Simulation summary

formula, space group, system, observed, functional, remark, result
HfNb3TeS, P4mm, -, -, DFT (r2SCAN), -, shear modulus μ 55 GPa; elastic modulus (E) 137 GPa
FeSc2TaS6, I41/amd, -, -, r2SCAN+rVV10, -, V/N 20.6 A^3/atom
titanium silicocarbide MAX phase, -, -, -, DFT (r2SCAN), -, heat of formation -0.93 eV per atom
Cr5CoGa3, I4mm, -, -, DFT-PBEsol, the magnetic order is undecided, max. atomic moment 1.66 μB; μ_0M 0.00 T; spin polarization ratio at the Fermi energy (absolute value) 0.00 %
MnCoRu4Sn2, P4/mmm, -, -, DFT (r2SCAN), -, total magnetic moment per atom 0.99 μ_B/atom
Ba6MgHf3RuOsO18, Pm, -, -, DFT (r2SCAN), -, heat of formation -2.98 eV per atom
Cs3PrN2, P-1, -, -, DFT (r2SCAN), 4f moments left out, total magnetic moment per atom 0.00 μ_B/atom
(0 3 1) Ta20Os7Au3 surface, Amm2, -, -, DFT (r2SCAN), -, surface energy γ 2.94 J/m²
Nb3C, Pmn21, -, -, DFT (r2SCAN), -, total magnetic moment per atom 0.00 μ_B/atom
Mn2Re4O16(O2)·12H2O, P-1, -, -, r2SCAN+rVV10, -, "max. atomic moment 3.21 μB; μ_0M 0.00 T; lowest energy among non-FM spin configurations, referenced to FM -23 meV per magnetic atom"
(N3S4)(NO3), P21/c, -, -, HSE06+D3, -, heat of formation 0.22 eV per atom
NiPdSi, P-62m, -, -, DFT (r2SCAN), -, first-step sulfur uptake by weight of starting material 33.2 %
(3 1 1) VRuAs surface, F-43m, -, -, DFT (r2SCAN), may be polar, surface energy γ 1.92 J/m²
VAs2O4, P42/mbc, -, -, DFT (r2SCAN), -, heat of formation -1.60 eV per atom
Cd2AlAsS2, Pmn21, -, -, r2SCAN+rVV10, -, bulk modulus B 66 GPa
yttrium orthophosphate, I41/a, -, "YPO4 (I41/amd): optical gap = 8.55 eV (powder, 7 K, exciton peak in VUV luminescence excitation spectrum)", DD-r2SCANH with spin-orbit coupling, -, calculated energy gap 8.96 eV
manganese distannide, I4/mcm, -, -, DFT (r2SCAN), -, calculated density 7.68 g/cc; energy relative to the most stable decomposition products 49 meV atom⁻¹; cohesive energy per atom 3.23 eV per atom; density of states at the Fermi level 0.36 per eV per atom
(0 0 1) Nb2Mo2Mn8InAlSn2 surface, P4/mmm, -, -, r2SCAN+rVV10, -, surface energy γ 1.67 J/m²
Ag4CdFe2SnO8, C2/m, -, -, DFT (r2SCAN), -, total magnetic moment per atom 0.00 μ_B/atom
Ni2Fe10O15(SeO3)2, P321, -, -, r2SCAN+U+rVV10, -, heat of formation -1.51 eV per atom
Fe2P-type Pd2Ge, -, -, -, the RPA on formation and cohesion (on r2SCAN's orbitals), -, compound formation energy from RPA total energies -0.56 eV per atom; atomisation energy per atom within the random phase approximation (RPA) 4.23 eV per atom
copper peroxide, C2/c, -, -, r2SCAN+U, -, largest altermagnetic splitting between spin-up and spin-down bands 1.01 eV; mean altermagnetic band splitting 0.243 eV; energy by which the lowest altermagnetic ordering is favored over its best non-AM competitor 12.0 meV per magnetic atom
Ba2TiSiP4, C2, -, -, DFT (r2SCAN), -, heat of formation -1.03 eV per atom
(01-15) La2MgSiO6 surface, R-3, -, -, DFT (r2SCAN), -, surface energy γ 1.46 J/m²
Co4Rh, I4/m, "double counting: fixed, bands: pbesol, kelvin: 600", -, PBEsol+DMFT at 600 K with a fixed double counting, -, magnetic-ion PDOS normalized to the total DOS at the poorer DMFT gap edge (0 when the gap is absent or determined by a wide band) 0.00 %
VFe2Ir, F-43m, -, -, DFT (r2SCAN), -, "max. atomic moment 3.12 μB; μ_0M 1.20 T; spin polarization ratio at the Fermi energy (absolute value) 16 %; lowest energy among non-FM spin configurations, referenced to FM 120 meV per magnetic atom"
SnSF2, P1, -, -, r2SCAN+rVV10, -, calculated density 3.82 g/cc; energy relative to the most stable decomposition products 73 meV atom⁻¹; cohesive energy per atom 3.90 eV per atom
GeV2S4, Fd-3m, -, -, DFT (r2SCAN), -, "max. atomic moment 2.13 μB; μ_0M 0.00 T; lowest energy among non-FM spin configurations, referenced to FM -110 meV per magnetic atom"
(3 1 1) Ti2MnCo surface, Fm-3m, -, -, DFT (r2SCAN), -, electron work function 3.36 eV
K4Cu4OCl10, C2/c, -, -, r2SCAN+U, -, heat of formation -1.41 eV per atom
SnGe5Si, P2221, -, -, DFT (r2SCAN), -, calculated density 5.06 g/cc; energy relative to the most stable decomposition products 27 meV atom⁻¹; cohesive energy per atom 3.88 eV per atom
Zr12Ti3CrRu8O4, R-3m, -, -, DFT (r2SCAN), -, heat of formation -1.22 eV per atom